{"compound": "half-Heusler PdMgSb", "method": "r2SCAN", "a [Å]": 6.295, "measured": "a = 6.284 Å (polycrystal, powder XRD)"}
{"compound": "Sn4AuSb", "space_group": "#15", "system": "(0 0 1) slab, 5.9 Å thick film", "method": "HSE06", "remark": "doubtful: it includes the strain energy of another functional's geometry", "surface energy [J m⁻²]": 0.2}